CuAu-type NiPt by HSE06 => density of states N(E) averaged over approximately E_F ± 0.4 eV 0.343 states/eV per atom, near-E_F spin polarization -36.92 %, largest local magnetic moment (spin contribution) 1.328 μ_B; vs experimental value: Ni0.5Pt0.5 (alloy, Fm-3m): ordered moment = 0.28 μB (for Ni, magnetic diffuse neutron scattering)